Simulation summary

crystal  space group  system  experiment  functional  calculated band gap [eV]
monoclinic BaSrBi2O2S3  Cm  -  -  HSE12s  2.21
monoclinic antimony sulfobromide  C2/m  -  SbSBr (Pnma): optical gap = 2.22 eV (optical absorption)  HSE06+D3(BJ)  2.07
trigonal BaTa2Se6  P-31m  -  -  r²SCAN  1.32
trigonal SnB2O3Br2  P31m  -  -  RS-DDH+SOC  1.35
rhombohedral BaCa2Ta2O8  R3m  -  -  DD-RSH-CAM  7.24
LiZrIrPb  F-43m  on the lattice of LiZrIrSn  -  DD-PBE0  1.83
rhombohedral MgPb2Sn2Se5  R3m  on the lattice of MgCd2Sn2Se5  -  HSE06  0.00
AsFCl2  Cm  at 6 GPa  -  DD-RSH-CAM  4.58
orthorhombic W4Si3Ge5  Imm2  at 5 GPa  -  HISS+SOC  0.00
orthorhombic TiPdIn  Cmcm  on the lattice of HfPdIn  -  HSE06  0.00
orthorhombic Ca2GaSi3  Pmm2  -  -  HISS+SOC  0.00
CsCl-type InLa  Pm-3m  -  -  HSE03  0.00
tetragonal Sc2ZrZn  P4mm  -  -  HSE06  0.00
tetragonal TiPd2  I4/mmm  -2% uniaxial strain along [001]  -  HSE06  0.00
hexagonal Al2C  P63/mmc  -  -  GGA-PBEsol  0.00
rhombohedral Ca2CdTeO6  R3  -  Ca2CdTeO6 (P21/c): band gap = 3.9 eV (powder, diffuse reflectance)  DD-PBE0  4.61
zinc-blende ZnS  F-43m  +1.6% biaxial strain in the (110) plane  unstrained ZnS (β, F-43m): band gap = 3.66 eV  GW (G0W0@r2SCAN)  3.40
PbAgBi  P63mc  -  -  HSE06  0.00
monoclinic Rb2Cd2SnTe4  C2/m  -  -  mTASK  1.51
Ge7Sn  Cm  -  Ge7Sn (alloy, Fd-3m): band gap = 0.46 eV (film, 295 K, photoluminescence peak)  GFN1-xTB (tight binding)  0.00
cubic Nb3W  Pm-3n  -  -  HISS  0.00
Zn4S2SeTe  Pm  +1.6% uniaxial strain along [100], other dimensions held  -  HSE06  1.87
Ca3SnSe4  Cmmm  -  -  M05-2X  4.59
trigonal RbAg3Te2  P-3m1  -  -  HSE06  2.39
rhombohedral Au2Ga2S3Se  R3m  -  -  LDA  0.00
rhombohedral BaAgZn2  R-3m  -  -  r²SCAN  0.00
orthorhombic CaLa2Al2  Cmmm  -  -  mBEEF  0.00
tetragonal MoPt6Zn  P4/mmm  -  -  HSE06  0.00
tetragonal NiPtB2  I-4m2  at 4.5 GPa  -  HSE06  0.00
rhombohedral Pb3SiO8  R-3  -  -  HSE06  0.48
orthorhombic CaMgSeS  Amm2  -2.4% uniaxial strain along [010]  -  r²SCAN  3.10
rhombohedral AgZn2Ga  R3m  +3.38% shear strain between [1-100] and [11-20]  -  HISS  0.00